Simulation summary

orthorhombic Ti<sub>3</sub>MoCo<sub>2</sub> (No. 42) by DFT (PBE) -> formation energy -0.23 eV/atom
Pb3CdS4 (R-3m) by PET-MAD-S 1.6 (machine-learned potential) -> formation energy -0.71 eV/atom
orthorhombic W<sub>3</sub>HfSe<sub>6</sub>Te<sub>2</sub> (No. 25) by MACE-MPA-0 (machine-learned potential) (remark: doubtful: it includes the strain energy of another functional's geometry) -> formation energy -0.55 eV/atom
Ba2HfO4 (I4/mmm) by r2SCAN meta-GGA (remark: doubtful: it includes the strain energy of another functional's geometry) -> formation energy -3.39 eV/atom
monoclinic Ge<sub>3</sub>C (No. 12) by r2SCAN meta-GGA (remark: doubtful: it includes the strain energy of another functional's geometry) -> formation energy 0.58 eV/atom
tetragonal HfZr<sub>2</sub>SnO<sub>8</sub> (No. 115) by MACE-MPA-0 (machine-learned potential) -> formation energy -3.08 eV/atom
hexagonal Sc<sub>5</sub>Ge<sub>3</sub> (No. 193) by DFT (PBE) -> formation energy -0.84 eV/atom
FePtGa2 (P4/mmm) by DFT (PBE) (remark: doubtful: it includes the strain energy of another functional's geometry) -> formation energy -0.28 eV/atom
B2 ZrRu (Pm-3m) by DFT-LDA -> formation energy -0.66 eV/atom; vs measured: formation enthalpy -137 kJ/mol (calorimetry)
orthorhombic Ga<sub>2</sub>AlP<sub>3</sub> (No. 20) by DFT (PBEsol) (remark: doubtful: it includes the strain energy of another functional's geometry) -> formation energy -0.45 eV/atom
tetragonal YAu<sub>4</sub>Al<sub>8</sub> (No. 139) by DFT (PBEsol) (remark: doubtful: it includes the strain energy of another functional's geometry) -> formation energy -0.37 eV/atom
rhombohedral Nb<sub>3</sub>Zr<sub>2</sub>N<sub>5</sub> (No. 166) by DFT (PBEsol) (remark: doubtful: it includes the strain energy of another functional's geometry) -> formation energy -1.73 eV/atom
monoclinic Ti<sub>2</sub>IrRuSi<sub>4</sub> (No. 6) by r²SCAN+rVV10 (remark: doubtful: it includes the strain energy of another functional's geometry) -> formation energy -0.56 eV/atom
MgCu<sub>2</sub> Laves phase by PET-MAD-S 1.6 (machine-learned potential) -> formation energy -0.14 eV/atom; vs measured: formation enthalpy -34.79 kJ/mol (powder, solution calorimetry in liquid aluminium)
tetragonal ordered Mg<sub>0.25</sub>Hg<sub>0.5</sub>Zn<sub>0.25</sub>Se (No. 121) by SevenNet-l3i5 (machine-learned potential) -> formation energy -0.57 eV/atom
PTaC2 (P3m1) by MACE-MPA-0 (machine-learned potential) (remark: doubtful: it includes the strain energy of another functional's geometry) -> formation energy 0.38 eV/atom
monoclinic TaVO<sub>4</sub> (No. 14) by DFT (PBEsol) -> formation energy -2.69 eV/atom
PdAs2O6 (P-31m) by DFT (PBE) -> formation energy -0.89 eV/atom
cubic La<sub>3</sub>Sb<sub>5</sub>O<sub>12</sub> (No. 217) by MACE-MPA-0 (machine-learned potential) -> formation energy -2.38 eV/atom
trigonal InAl<sub>5</sub>N<sub>5</sub>P (No. 156) by r2SCAN meta-GGA -> formation energy -1.06 eV/atom
Ag2NiSn (P4/nmm) by r2SCAN meta-GGA (remark: doubtful: it includes the strain energy of another functional's geometry) -> formation energy 0.01 eV/atom
MgSnO2 (P4mm) by r2SCAN meta-GGA (remark: doubtful: it includes the strain energy of another functional's geometry) -> formation energy -1.89 eV/atom
monoclinic ordered LiCl<sub>0.75</sub>Br<sub>0.25</sub> (No. 12) by MACE-MPA-0 (machine-learned potential) -> formation energy -1.84 eV/atom
MgNi2Al2O7 (C2/c) by PBE+U -> formation energy -2.23 eV/atom